According to r2SCAN+rVV10, SnTiO₃ in P2₁/m, monoclinic (remark: doubtful: it includes the strain energy of another functional's geometry) has a formation energy from the elements of -2.55 eV atom⁻¹.
According to LDA, Li3PTe4 in I-43m (remark: doubtful: it includes the strain energy of another functional's geometry) has a formation energy from the elements of -0.42 eV atom⁻¹.
At the PET-MAD-S 1.6 (machine-learned potential) level, GaAlB₂N₄ in Cm, monoclinic shows a formation energy from the elements of -0.99 eV atom⁻¹.
At the GGA-PBEsol level, Y4RuNi3 in P4/mmm shows a formation energy from the elements of -0.35 eV atom⁻¹.
According to GGA-PBEsol, Li6YLuP4 in C2/m has a formation energy from the elements of -1.03 eV atom⁻¹.
According to HSE, LuHfZr₂ in Cmmm, orthorhombic (remark: doubtful: it includes the strain energy of another functional's geometry) has a formation energy from the elements of 0.18 eV atom⁻¹.
At the r²SCAN level, CsScSeTe in R3m, rhombohedral shows a formation energy from the elements of -1.65 eV atom⁻¹.
According to r²SCAN, SrAg₄In in F4̄3m, cubic has a formation energy from the elements of -0.22 eV atom⁻¹.
At the vdW-DF level, NbMoAgAl₅ in Pmm2, orthorhombic (remark: doubtful: it includes the strain energy of another functional's geometry) shows a formation energy from the elements of -0.23 eV atom⁻¹.
According to r²SCAN, MgTaAu2 in P4/mmm has a formation energy from the elements of -0.27 eV atom⁻¹.
At the LAK level, Ta₄As₅P₃ in P1, triclinic (remark: doubtful: it includes the strain energy of another functional's geometry) shows a formation energy from the elements of -0.49 eV atom⁻¹.
According to PET-OMat-S (machine-learned potential), CsPbI3 in I4/mcm has a formation energy from the elements of -1.16 eV atom⁻¹. Experiment gives CsPbI3 (Pnma) a formation enthalpy of -538.9 kJ/mol, or -1.117 eV/atom (solution calorimetry in DMSO).
At the AM05 level, ZrTa2Al4 in I4/mmm shows a formation energy from the elements of -0.36 eV atom⁻¹.
At the r²SCAN level, Ti6InSb2 in P-62m shows a formation energy from the elements of -0.36 eV atom⁻¹.
According to LDA, YScSn₂ in Amm2, orthorhombic has a formation energy from the elements of -0.77 eV atom⁻¹.
At the r2SCAN+D3(BJ)-ATM level, CsKCd₂AsP in C2/m, monoclinic shows a formation energy from the elements of -0.50 eV atom⁻¹.
According to GGA-PBEsol, hexagonal La₂O₃ has a formation energy from the elements of -3.47 eV atom⁻¹. When it is measured, the formation enthalpy is -1790 kJ/mol (298 K, thermochemical tables).
At the HSE level, Ba₂SiS₄ in Ama2, orthorhombic (remark: doubtful: it includes the strain energy of another functional's geometry) shows a formation energy from the elements of -1.76 eV atom⁻¹.
At the TPSS level, Zn2SnSiAs4 in I-42m (remark: doubtful: it includes the strain energy of another functional's geometry) shows a formation energy from the elements of -0.14 eV atom⁻¹.
At the GGA-PBEsol level, BaZnAg₃ in I4mm, tetragonal shows a formation energy from the elements of -0.16 eV atom⁻¹.
According to SG4, Pb₃Hg₅S₆Se₂ in P3m1, trigonal has a formation energy from the elements of -0.17 eV atom⁻¹.
According to r²SCAN, PdHgS₂ in P3m1, trigonal (remark: doubtful: it relaxed to a cell whose proportions differ from the given one's by over 8%) has a formation energy from the elements of -0.19 eV atom⁻¹.
At the GGA-PBEsol level, SrAg₂SiSSe₃ in P1, triclinic shows a formation energy from the elements of -0.77 eV atom⁻¹.
According to r²SCAN, LaIn₃Cu₄O₈ in R3̄m, rhombohedral has a formation energy from the elements of -1.60 eV atom⁻¹.